| Compound | Symmetry | Case | Method | Remark | Result | experimental value |
|---|---|---|---|---|---|---|
| SnZn4O5 | R3m, no. 160 | - | PBE | - | theoretical density 5.660 g/cm^3; mean nearest-neighbour (NN) spacing 2.032 Å; lattice parameter along the a axis 3.304 Å; cell parameter along the c axis 42.85 Å; avg. NN distance at the Sn site (4 neighbors) 2.334 Å | - |
| Sn2PbSi | R3m, no. 160 | -2% uniaxial strain along [0001] | MACE-MPA-0 (machine-learned potential) | - | ΔE vs. the undeformed cell 1.884 meV per atom; stress along the uniaxial loading direction (positive for tension) -0.923 GPa | - |
| Ge3Si3N8 | P-6 | +3% uniaxial strain along [0001], other dimensions held | PBE+D3(BJ) | - | hole effective mass m_h* harmonically averaged over directions 1.162 m_e | - |
| InAlGa2As2Bi2 | Pm, no. 6 | - | MACE-MPA-0 (machine-learned potential) | - | G_H 18.53 GPa; VRH Young's modulus 48.76 GPa; VRH Poisson's ratio 0.316; speed of sound (longitudinal, polycrystalline) 3.415 km/s; S-wave velocity of the polycrystalline material 1.772 km/s; Debye temperature Θ_D from the average sound velocity 190.3 K | - |
| MoRe6Co | P-6m2, no. 187 | - | PBEsol | - | lattice parameter along the a axis 5.448 Å; cell parameter along the c axis 4.401 Å; theoretical density 18.67 g/cm^3; mean nearest-neighbour (NN) spacing 2.678 Å; shortest Mo nearest-neighbour distance 2.723 Å; maximum distance from Mo to its first-shell neighbors 2.724 Å | - |
| FeSi-type ruthenium monosilicide | - | - | GW (G₀W₀@PBEsol) | doubtful: the step to a band edge, which was taken from another method's bands, may not hold here | calculated E_g 0.37 eV | band gap 0.26 eV (electrical transport) |
| emplectite (CuBiS2) | - | +1.2% biaxial strain in the (001) plane | PBE | - | lattice parameter along the a axis 6.359 Å; unit-cell edge length b 3.996 Å; cell parameter along the c axis 14.27 Å; theoretical density 6.168 g/cm^3; mean nearest-neighbour (NN) spacing 2.394 Å; shortest S nearest-neighbour distance 2.301 Å | CuBiS2 (Pnma): a = 6.141, b = 3.919, c = 14.524 Å (diffraction, on the paper's own axes); unstrained CuBiS2 (emplectite, Pnma): density 6.38 g/cm³ (298 K) |
| W3Co3GeSi2 | P-62m | - | PBE | - | formation enthalpy -0.19 eV atom⁻¹ | - |